We ran r2SCAN+D3(BJ)-ATM on rhombohedral YGaO3 (R32) and found that its average volume per atom is 12.0 Å³ per atom.

We ran hybrid DFT (HSE06) on rhombohedral LiSc2TaO6 (R3) (biaxial ε_∥ = +2.25%, (0001) plane) and found that its lowest zone-centre optic mode frequency (negative when imaginary) is 150.2 1/cm.

When cubic HfVF6 (Fm-3m) (at the lattice parameters of HfNbF6) is calculated with LDA+U, the maximum site-projected spin moment is 2.645 μ_B.

We ran DFT (LDA) on tetragonal CaNiPN (P4/nmm) and found that its average volume per atom is 12.9 Å³ per atom.

We ran hybrid DFT (HSE06) on orthorhombic TiAuZnSi (Pmmm) and found that its formation enthalpy is -0.35 eV per atom.

We ran HSEsol+SOC on tetragonal TaAu5 (P4/mmm) and found that its DOS near E_F (about ±0.2 eV) is 0.357 states/eV per atom.

We ran optB86b-vdW on 2H-barium nickelate (P63/mmc) (biaxial ε_∥ = +0.75%, (10-10) plane) and found that its average volume per atom is 13.2 Å³ per atom. Experimentally, unstrained BaNiO3 (P63/mmc) has a volume of 13.20 Å³/atom (diffraction).

We ran optB88-vdW on In4GaAs2Bi3 (R3m) (on the lattice of In4GaAs2Sb3) and found that its computed band-gap energy is 0.00 eV.

We ran optPBE-vdW on orthorhombic Al3Rh3NiPd2Zn3 (Imm2) and found that its DOS near E_F (about ±0.4 eV) is 0.403 states/eV per atom.

When trigonal YIn2GaN4 (P3m1) is calculated with PET-MAD-S 1.6 (machine-learned potential), the formation enthalpy is -0.56 eV per atom.

We ran DFT (PBEsol) on triclinic MgZn2In2Se6 (P1) and found that its formation enthalpy is -0.68 eV per atom.

When rhombohedral NaIrF6 (R-3) (uniaxially strained by +3% along [1-100], zero transverse strain) is calculated with DFT (r2SCAN) (remark: doubtful: the cells may be in different spin or electronic states, so their differences needn't come from the stated change), the maximum site-projected spin moment is 1.066 μ_B and the energy difference ΔE with respect to the unstrained lattice is -10.53 meV atom⁻¹.